Computed values

Sn3AsO4F3 (R3, #146) by r2SCAN (remark: doubtful) → directional harmonic mean hole mass ⟨1/m_h*⟩⁻¹ 4.362 m_e
wurtzite SiGe (P63mc) by WC → calculated direct gap E_g,dir 0.397 eV
LuScIn2 (P4/mmm, #123) by r2SCAN+SOC → N(E) within ~0.4 eV of E_F 0.728 states/eV per atom, mixing energy relative to ScIn and LuIn in the P4/mmm structure 5.454 meV per atom
Co2HfGa (P4/mmm, #123), +1.5% isotropic strain within the (001) plane by HSE06 → calculated electronic band gap 0.00 eV
NaSr2LaS4 (P2/m) by PBEsol → calculated direct gap E_g,dir 1.643 eV
WNb (Fd-3m, #227), in the TaNb lattice by HSE12s → N(E) within ~0.2 eV of E_F 0.782 states/eV per atom, average band velocity magnitude at E_F 6.214 10⁵ m/s
Ca2WO5 (C2, #5) by r2SCAN (remark: without LO-TO splitting) → highest optical phonon frequency at Γ 835 cm⁻¹
LiAuH2 (R-3m, #166), uniaxial strain ∥ [0001]: -3% by WC → strain energy per atom 2.846 meV per atom, uniaxial stress σ (positive in tension) -2.799 GPa
Rb2SrCd2S4 (C2/m, #12), (001) plane strained biaxially by +2%, remaining dimensions unchanged by r2SCAN+D3(BJ) → calculated electronic band gap 2.10 eV
CrAs2 (Pnnm, #58) by PBEsol (remark: not the ground state) → ΔE_f -0.11 eV atom⁻¹
HfO2 (P42/nmc), -1.2% biaxial strain in the (100) plane by PET-MAD-S 1.6+D3(BJ) (machine-learned potential) → volume 10.9 Å^3/atom; vs experiment: unstrained HfO2 (P21/c): volume 11.53 Å³/atom (diffraction)
Ga4TeS3Se2 (Cm) by PBEsol → one-third of the trace of the high-frequency dielectric tensor 6.219, long-wavelength index of refraction (isotropic average) 2.494